Simulation summary

Within PET-OMAD-S (machine-learned potential), BaSe3 (barium triselenide) [No. 41] is found to have a V/N of 30.8 Å^3/atom. Measurements on BaSe3 (P-421m) find a volume of 28.15 Å³/atom (diffraction). Within DFT-PBEsol, Ir2SnTi [No. 139] is found to have a V/N of 15.5 Å^3/atom. F5SrY [No. 2] was studied in PET-MAD-S 1.6 (machine-learned potential), where its V/N equals 16.8 Å^3/atom. AgLiPd2Zr2 [No. 38] was studied in r2SCAN+D3(BJ)-ATM, where its V/N equals 17.4 Å^3/atom. Within rev-vdW-DF2, diamond (carbon) (-1.2% axial strain in the [111] direction) is found to have a V/N of 5.7 Å^3/atom. Experiment gives unstrained C (Fd-3m) a volume of 5.67 Å³/atom (diffraction). Within SCAN+rVV10, NbVW [I4mm] is found to have a V/N of 15.4 Å^3/atom. CdAs2 [P43212] was studied in DFT-HSE06, where its V/N equals 27.6 Å^3/atom. Within PET-OMat-S (machine-learned potential), B3InN4 [No. 215] (pressurized to 12 GPa) is found to have a V/N of 7.8 Å^3/atom. Within N12, MgMoTi2 [No. 123] is found to have a V/N of 17.3 Å^3/atom. Within DFT-HSE06, P3PbSbSn2Zn [No. 1] (-1% (100) biaxial strain) is found to have a V/N of 27.2 Å^3/atom. α-ZnP2 [P43212] was studied in DFT (LDA), where its V/N equals 18.9 Å^3/atom. Measurements on it find a volume of 19.82 Å³/atom (diffraction). Within MACE-MPA-0 (machine-learned potential), AgMg2Sc [No. 216] is found to have a V/N of 20.7 Å^3/atom.